DFT results

planar-constrained hexagonal h-GaN with 16.7% of the cations replaced by Zn and 16.7% by Ti (film constrained in plane to the (0001) net of the wurtzite phase, equibiaxial strain 0%, alloy modeled by one Ga32Zn8Ti8N48 SQS) was studied in DFT (PBEsol) (remark: not checked against measurements), where its a-axis lattice constant equals 3.211 Å and its lattice constant c equals 4.925 Å. Within r2SCAN meta-GGA, planar-constrained hexagonal h-AlN with 12.5% of the cations replaced by Sr and 12.5% by Ge (fully relaxed, single Al36Sr6Ge6N48 SQS) (remark: not checked against measurements) is found to have an a-axis lattice constant of 3.416 Å and a lattice constant c of 4.369 Å. Hf0.5Zr0.5O2:(Sr,Ta) in the polar Pca2₁ phase, on 3.12% and 6.25% of cation sites respectively (fully relaxed, single Zr15Hf14Ta2SrO64 SQS) was studied in DFT-LDA (remark: not checked against measurements), where its a-axis lattice constant equals 5.206 Å, its cell length b equals 5.004 Å and its lattice constant c equals 5.023 Å. perovskite-phase SrHfO3 with Na occupying 1 of the Sr sites and F occupying 1 of the O sites in 8 formula units (lowest-energy configuration found, zero stress, space group Pm, pseudocubic axes with a ≤ b ≤ c) was studied in r2SCAN+rVV10 (remark: not checked against measurements), where its a-axis lattice constant equals 4.063 Å, its unit-cell dimension b equals 4.073 Å, its lattice parameter c equals 4.074 Å, its unit-cell volume per formula unit (V/Z) equals 67.41 Å³, its average cation–anion–cation bond angle between linked octahedra equals 157.1 ° and its largest absolute difference between a cell angle and 90° equals 0.3 °. strontium-doped wurtzite Zn0.67Mg0.33O (16.7% of cation sites) (fully relaxed, single Zn24Mg16Sr8O48 SQS) was studied in DFT (PBEsol) (remark: not checked against measurements), where its a-axis lattice constant equals 3.370 Å and its lattice constant c equals 5.255 Å. Within DFT-LDA, perovskite SrTiO3 with 4 Ba for Sr in 8 formula units (one quasi-random cell, (111) film at 0% biaxial strain, space group Cc, pseudocubic axes a ≤ b ≤ c) (remark: not checked against measurements; for one orientation of the dopants) is found to have an a-axis lattice constant of 3.901 Å, a unit-cell dimension b of 3.901 Å, a lattice parameter c of 3.901 Å, a unit-cell volume per formula unit (V/Z) of 59.36 Å³ and an average cation–anion–cation bond angle between linked octahedra of 175.9 °. In experiments on PtSi (Pnma), a = 5.595, b = 3.603, c = 5.932 Å (diffraction, on the paper's own axes). Within r2SCAN meta-GGA, orthorhombic platinum monosilicide (PtSi) [Pnma, no. 62] (isotypic with MnP, axes chosen so that b < a < c) (remark: in r2SCAN the structure is unstable, or nearly so, even before it's strained) is found to have a cell parameter a of 5.612 Å, a unit cell dimension b of 3.610 Å and a lattice parameter c of 5.952 Å. Within DFT-LDA, layered hexagonal (held flat) AlN with O on 6.25% of the anion sites and compensating vacancies on 2.08% of the cation sites (clamped to the wurtzite phase's (0001) plane at -2% biaxial strain, Al47N45O3 cell) (remark: not checked against measurements) is found to have an a-axis lattice constant of 3.028 Å and a lattice constant c of 4.442 Å. Within r2SCAN+rVV10, planar-constrained hexagonal h-AlN with 4.17% of the cations replaced by Be and 4.17% by Ti (fully relaxed, single Al44Be2Ti2N48 SQS) (remark: not checked against measurements) is found to have an a-axis lattice constant of 3.281 Å and a lattice constant c of 4.155 Å. Within r2SCAN meta-GGA, rs-Al0.67Sc0.33N doped with 2.08 cation% Zn and 2.08 anion% O (fully relaxed, single Al31Sc16ZnN47O SQS) (remark: not checked against measurements) is found to have an a-axis lattice constant of 4.224 Å. wurtzite-type ZnO containing Ce at 2.08% of cation sites and charge-balancing cation vacancies at 2.08% of cation sites (fully relaxed, single Zn46CeO48 SQS) was studied in DFT-LDA (remark: not checked against measurements), where its a-axis lattice constant equals 3.182 Å and its lattice constant c equals 5.175 Å. beryllium and zirconium co-doped zinc blende GaN, 8.33 at.% Be and 8.33 at.% Zr on the cation sublattice (fully relaxed, single Ga40Be4Zr4N48 SQS) was studied in DFT-LDA (remark: not checked against measurements), where its a-axis lattice constant equals 4.456 Å. Experiment gives ZnTe (F-43m) a = 6.103 Å (cubic). cubic zinc telluride (ZnTe) [F-43m, no. 216] was studied in DFT (PBEsol), where its cell parameter a equals 6.069 Å. layered hexagonal (held flat) Al0.67Sc0.33N with Ti on 8.33% of the cation sites and C on 8.33% of the anion sites (stress-free, one quasi-random Al28Sc16Ti4C4N44 cell) was studied in DFT (PBEsol) (remark: not checked against measurements), where its a-axis lattice constant equals 3.455 Å and its lattice constant c equals 4.298 Å. Experiment gives BP (F-43m) a = 4.538 Å (zincblende, 298 K). cubic boron monophosphide (BP) [F-43m, no. 216] was studied in RPBE, where its cell parameter a equals 4.572 Å. perovskite BaZrO3 with 1 Zn for Ba in 8 formula units (stress-free, space group P1, pseudocubic axes a ≤ b ≤ c) was studied in r2SCAN+rVV10 (remark: not checked against measurements), where its a-axis lattice constant equals 4.160 Å, its unit-cell dimension b equals 4.186 Å, its lattice parameter c equals 4.194 Å, its unit-cell volume per formula unit (V/Z) equals 73.03 Å³, its average cation–anion–cation bond angle between linked octahedra equals 166.5 ° and its largest absolute difference between a cell angle and 90° equals 0.6 °.